First-principles data

| compound | space group | case | functional | remark | result | expt. |
|---|---|---|---|---|---|---|
| L12 TaRh3 | - | Pb replacing Ta (Pb(Ta)), on 1 of 8 sublattice sites | LDA | doubtful: it includes the strain energy of another functional's geometry | ΔE_sub 2.5 eV | - |
| Zn2SbNi3O8 | R-3m | Ga replacing Zn (Ga(Zn)), on 1 of 4 sublattice sites | GGA-PBEsol | not the ground state | ΔE_sub -0.5 eV | - |
| LaSeS | Cm | - | MACE-MPA-0+D3(BJ) (machine-learned potential) | - | polycrystalline shear modulus in the Voigt-Reuss-Hill approximation 21.80 GPa; E_Hill 57.45 GPa; highest Gamma-point phonon wavenumber of the calculated cell 350.7 cm⁻¹; mixing energy relative to LaSe2 and LaS2 in the Immm structure 27.16 meV/atom; Poisson's ratio from the Hill-averaged bulk and shear moduli 0.318; aggregate compressional wave velocity V_P 3.974 km s⁻¹ | - |
| pyrochlore Lu2Sn2O7 | - | Y replacing Lu (Y(Lu)), on 1 of 8 sublattice sites | r²SCAN | - | ΔE_sub -0.3 eV | - |
| MnCo2Ni2Pt3 | Cm | - | MACE-MPA-0 (machine-learned potential) | - | polycrystalline shear modulus in the Voigt-Reuss-Hill approximation 77.27 GPa; E_Hill 205.1 GPa; highest Gamma-point phonon wavenumber of the calculated cell 231.0 cm⁻¹; mixing energy relative to MnCo2Ni5 and MnCo2Pt5 in the Fmm2 structure -31.41 meV/atom; Poisson's ratio from the Hill-averaged bulk and shear moduli 0.327; aggregate compressional wave velocity V_P 4.683 km s⁻¹ | - |
| VCrIrSi | F-43m | - | SOGGA | - | Poisson's ratio from the Hill-averaged bulk and shear moduli 0.345 | - |
| Fr2NbSeBr5 | I4mm | - | GGA-PBEsol | - | volume per atom 35 Å3/atom | - |
| K6CuSi2O8 | P-1 | F replacing O (F(O)) (site 4 of 4), on 1 of 16 sublattice sites | r²SCAN | - | total magnetic moment per cell 1 μ_B; maximum local spin moment 0.609 μ_B | - |
| W2Ru3Ir3 | P-6m2 | - | r²SCAN+SOC | - | D(E) averaged from about 0.4 eV below to about 0.4 eV above E_F 0.528 states/eV per atom | - |
| La3Ir2PtSn3 | P31m | Bi replacing Sn (Bi(Sn)), on 1 of 9 sublattice sites | r²SCAN | - | ΔE_sub 0.4 eV | - |
| TaRhP | Pnma | (001) surface plane, 7.1 Å thick layer | GGA-PBEsol | - | surface energy σ 2.4 J/m² | - |
| ScZrAl | I4mm | - | GGA-PBEsol | - | θ_D from elastic constants 393.2 K | - |
| Cs2GeI4 | I4/mmm | neutral Ge on the I site (Ge(I)) (next to 2 Ge), 35-site supercell | DD-RSH-CAM | - | total magnetic moment per cell 1 μ_B; maximum local spin moment 0.365 μ_B | - |
| CsVCl6 | F-43m | (110) surface plane, 10.6 Å thick layer | BEEF-vdW | - | calculated electronic band gap 0.9 eV | - |
| Ge2STe | P21/m | (110) surface, 16.4 Å film | r²SCAN | - | electron affinity χ 4.2 eV | - |
| Ba2SrFeSn2O9 | P3m1 | - | HSE | - | ΔE_f -2.1 eV/atom | - |
| SrZn2As2 | I4/mmm | - | HSE | - | volume per atom 22 Å3/atom | - |
| Ti3Rh2NiGaAl2 | Amm2 | neutral Ni on the Ti site (Ni(Ti)) (site 2 of 2), 27-site supercell | GGA-PBEsol | - | D(E) averaged from about 0.4 eV below to about 0.4 eV above E_F 0.670 states/eV per atom | - |
| Ir5Pt | Cmmm | (010) surface plane, 17.3 Å thick layer | vdW-DF-cx | - | D(E) averaged from about 0.2 eV below to about 0.2 eV above E_F 1.162 states/eV per atom | - |
| TlNiGaF6 | P312 | (11-20) surface, 10.4 Å film | r²SCAN | - | ionization potential 6.9 eV | - |
| Sc3InN4 | Pmmn | (100) surface, 8.0 Å film | HSE | - | calculated electronic band gap 0.4 eV | - |
| GaAl2Sb3 | P2 | Sn replacing Al (Sn(Al)) (site 1 of 3), on 1 of 8 sublattice sites | r²SCAN | - | length of lattice vector a 6.227 Å; unit-cell edge length b 6.233 Å; c 9.790 Å; average bond length at the dopant site (4 nearest neighbors) 2.856 Å; atomic volume change ΔΩ/Ω_0 2.674 % | - |
| RhPtNiAl3 | P4mm | Zn replacing Al (Zn(Al)) (next to 5 Al, 4 Ni and 4 Pt), on 1 of 12 sublattice sites | LDA | - | D(E) averaged from about 0.4 eV below to about 0.4 eV above E_F 0.385 states/eV per atom | - |
| Ti4Fe3RuAl8 | P-43m | - | SCAN | - | m_e* 3.72 m₀ | - |
| SrNi2F6 | C2/m | - | HSE | - | maximum local spin moment 1.788 μ_B; median optical transition energy 17.69 eV | - |
| Y2Ir3Si5 | C2/c | - | HSE | - | D(E) averaged from about 0.4 eV below to about 0.4 eV above E_F 0.286 states/eV per atom | - |
| LiAgHgSiSe4 | Pc | - | GGA-PBEsol | doubtful | m_h* (harmonic average over directions) 0.583 m₀ | - |
| Mg3ZnAl | C2/m | (001) surface plane, 8.3 Å thick layer | rev-vdW-DF2 | doubtful: it includes the strain energy of another functional's geometry | surface energy σ 0.9 J/m² | - |
| Fe2P2O7 | C2/m | - | GGA-PBEsol | - | volume per atom 11 Å3/atom | Fe2P2O7 (P21/c): volume 10.37 Å³/atom (296 K, diffraction) |
| Pt2AgS3 | P-3m1 | - | B1WC | - | calculated electronic band gap 1.0 eV | - |
| NiAs-type TiSe | P6_3/mmc | (11-20) surface plane, 8.4 Å thick layer | r²SCAN | - | D(E) averaged from about 0.2 eV below to about 0.2 eV above E_F 0.772 states/eV per atom | - |
| Pt2Te3 | C2/m | Ag replacing Pt (Ag(Pt)) (next to 6 Te), on 1 of 12 sublattice sites | r²SCAN+D3(BJ)-ATM | - | D(E) averaged from about 0.4 eV below to about 0.4 eV above E_F 0.387 states/eV per atom | - |